Simulation summary

At the HSE06@PBE level, Na4H3F (Pm-3m, no. 221) (-0.5% uniaxial strain along [110]) shows a calculated smallest direct gap of 5.904 eV.
According to PBE, TaLuP2Cl2 (R-3m, no. 166) (at 6 GPa) has a lattice constant a of 4.735 Å, a lattice constant c of 17.19 Å, a density of 7.296 g/cm³, a mean distance to the nearest neighbour of 2.564 Å and a mean distance from the Lu site to its 8 nearest neighbours of 2.771 Å.
At the PET-OMat-S+D3(BJ) (machine-learned potential) level, LiSbS2 (R-3m, no. 166) (+2% uniaxial strain along [11-20]) shows a volume of 20 Å³ per atom.
At the PBE level, Al3Ga2P2As3 (R3m, no. 160) shows a volume of 22 Å³ per atom.
According to MACE-MPA-0 (machine-learned potential), AlInGa2As4 (P-4m2) has a volume of 25 Å³ per atom.
According to TPSS, Mg2SiGeO6 (Cm, no. 8) has a calculated smallest direct gap of 3.590 eV.
At the r2SCAN level, titania (TiO2) (Pnma, no. 62) shows a calculated band gap of 3.2 eV. Measurements on TiO2 (phase not stated) find a band gap of 3.2 eV (bulk).
At the PBE level, K8LiAlP4 (C2/m) (+1.5% biaxial strain in the (010) plane) shows a volume of 37 Å³ per atom.
According to PET-OMat-S (machine-learned potential), Ti6HfN7 (I4/mmm, no. 139) (+2% biaxial strain in the (001) plane, other dimensions held) has an energy relative to the unstrained cell of 15.53 meV/atom and a mean in-plane stress, positive in tension of 11.73 GPa.
According to PBE, Ti3HfSi8 (C222, no. 21) (-1.2% biaxial strain in the (001) plane) has a longest distance from Si to its first shell of neighbours of 3.304 Å and a strain normal to the (001) plane of 0.277 %.
According to PBE+U, Fe2CuCa2O5 (Cmmm, no. 65) has a volume of 13 Å³ per atom.
According to PBE, Ti3VSi2Ge2 (Pm, no. 6) has a formation energy of -0.6 eV per atom.
At the revTPSS level, manganese distannide (MnSn2) (I4/mcm, no. 140) shows a density of states within about 0.2 eV of the Fermi level of 0.487 states/eV per atom, a spin polarisation near the Fermi level of -29.58 % and a largest spin moment on one atom of 2.334 μB. In experiments on it, the ordered moment is 2.33 μB (for Mn).
At the PBE level, 2H-AgGaO2 (P63/mmc, no. 194) shows a static dielectric constant of 11.
According to r2SCAN, In2Mn4O9 (C2/m) has a largest spin moment on one atom of 3.770 μB.
According to PBEsol, Sn2AgCu5 (Pmm2, no. 25) has a density of states at the Fermi level of 0.256 states/eV per atom.
At the PBE+D4 level, Mg4As2Te (P4/mmm, no. 123) (on the lattice of Mg4As2Se) shows a density of states within about 0.2 eV of the Fermi level of 0.440 states/eV per atom.
According to PW91, ZnCdCa2S4 (P4/mmm, no. 123) (remark: doubtful) has a density of states within about 0.2 eV of the Fermi level of 0.057 states/eV per atom.
According to r2SCAN, NiAs-type niobium monosulfide (+2% biaxial strain in the (0001) plane) has a density of states within about 0.2 eV of the Fermi level of 0.654 states/eV per atom, a mean Fermi velocity of 5.358 10⁵ m/s, an energy relative to the unstrained cell of 9.831 meV/atom and a mean in-plane stress, positive in tension of 5.424 GPa.
According to PBE, CdMnS2 (C2/m) has a formation energy of -0.5 eV per atom.
At the PBEsol level, CdIn2F4 (I4/mmm, no. 139) shows a hole mass (harmonic mean over directions) of 2.452 m_e.
At the MACE-MPA-0 (machine-learned potential) level, 39R-SiC (R3m) shows a volume of 11 Å³ per atom. When SiC (P3m1) is measured, the volume is 10.35 Å³/atom (diffraction).
At the PBE level, LiSi2 (P-3m1, no. 164) shows a volume of 18 Å³ per atom.
At the PBEsol level, Cr2VHf4N7 (C2/m, no. 12) (remark: doubtful) shows a density of states within about 0.4 eV of the Fermi level of 0.450 states/eV per atom, a spin polarisation near the Fermi level of 23.74 % and a largest spin moment on one atom of 2.233 μB.
At the PET-OMat-S+D3(BJ) (machine-learned potential) level, Sn3S2Se4 (C2/m, no. 12) (C2/m order with 33% unlike pairs) shows an energy relative to the C2/m order with 56% unlike pairs of -1.420 meV/atom.
At the PBE level, PZO (PbZrO3) (Amm2, no. 38) (-1% biaxial strain in the (001) plane) shows a hole mass (harmonic mean over directions) of 0.607 m_e, an energy relative to the unstrained cell of 2.545 meV/atom and a mean in-plane stress, positive in tension of -2.553 GPa.
According to rev-vdW-DF2, ZnAg3 (Pm-3m, no. 221) (on the lattice of Pt3Zn) has a density of states within about 0.2 eV of the Fermi level of 0.254 states/eV per atom and a mean Fermi velocity of 12.63 10⁵ m/s.
According to PBEsol, Pb4Au (Ccce, no. 68) (+3% shear strain between [100] and [001]) has a density of states within about 0.2 eV of the Fermi level of 0.499 states/eV per atom and a shear stress of 0.431 GPa.
According to PET-OMAD-S (machine-learned potential), AlScInAs3 (Imm2, no. 44) has a formation energy of -0.5 eV per atom.
At the PBE level, LuCo4Sn2 (P42/mnm) shows a volume of 16 Å³ per atom.
According to PBEsol, Cd4S2SeTe (Pm, no. 6) has a lattice constant a of 7.011 Å, a lattice constant b of 4.287 Å, a lattice constant c of 7.413 Å, a density of 5.369 g/cm³, a mean distance to the nearest neighbour of 2.575 Å and a β of the conventional cell of 90.01 °.
At the PET-MAD-S 1.6 (machine-learned potential) level, Cd3SeTe2 (P3m1, no. 156) (+1% uniaxial strain along [1-100]) shows a volume of 33 Å³ per atom.